Q: What does GGA-PBEsol give for fluorite cadmium fluoride (Fm-3m) (at 3 GPa)?
A: The theoretical direct band gap is 3.446 eV.
Experiment gives CdF2 (Fm-3m) at ambient pressure a smallest direct gap of 8.4 eV.

Q: What does GGA-PBEsol give for SnGeSi4 (P3m1) (remark: doubtful: the gap is so narrow that the bands may be crossed or inverted)?
A: The theoretical direct band gap is 0.185 eV.